Calculated properties

rev-vdW-DF2 run on Sr4PbTeSe4 [#87] (remark: doubtful: it includes the strain energy of another functional's geometry) finished: ΔH_mix relative to Sr4PbSe5 (I4/m) and Sr4PbTe5 (I4/m) = 8.338 meV atom⁻¹
PET-OMAD-S (machine-learned potential) run on CaScSb [#129] finished: E_f = -0.88 eV/atom
PET-OMat-S (machine-learned potential) run on NbTaCN [#157] finished: E_f = -0.70 eV/atom
r2SCAN-L run on IrAl2 [#71] finished: E_f = -0.78 eV/atom
DSH run on rock-salt BaO [Fm-3m], +0.8% uniaxial strain along [001] finished: computed energy band gap = 4.60 eV; vs expt.: unstrained BaO (rocksalt, Fm-3m): band gap = 4.0 eV
MACE-MPA-0 (machine-learned potential) run on CaIrCuSi2 [I-4m2] finished: lowest zone-center optical phonon frequency (negative if imaginary) = 106.4 cm-1
PET-MAD-S 1.6 (machine-learned potential) run on Y2Sc3N5 [#12] (remark: without LO-TO splitting) finished: top zone-centre optical mode = 601 cm-1
GLLB-SC run on ordered CdAs0.5P1.5 [#5] finished: orientationally averaged effective hole mass (harmonic average) = 0.641 mₑ
DFT-LDA run on LuPdAs [#62] (remark: doubtful: it includes the strain energy of another functional's geometry) finished: E_f = -1.17 eV/atom
DFT (PBEsol) run on BaZnOSe [#186] finished: C13 = 35.38 GPa, C33 = 77.09 GPa, C44 = 26.60 GPa, Poisson's ratio (Hill) = 0.306, v_L (polycrystal) = 4.018 km/s, transverse acoustic velocity v_T in polycrystalline form = 2.125 km/s
optB88-vdW run on Sn3MgO4 [Amm2] finished: cell volume per atom = 18.1 Å3/atom
SevenNet-l3i5 (machine-learned potential) run on CoPtF6 [R-3], -1.6% biaxial strain in the (10-10) plane finished: cell volume per atom = 13.0 Å3/atom; vs expt.: unstrained CoPtF6 (R-3): volume = 12.46 Å³/atom (diffraction)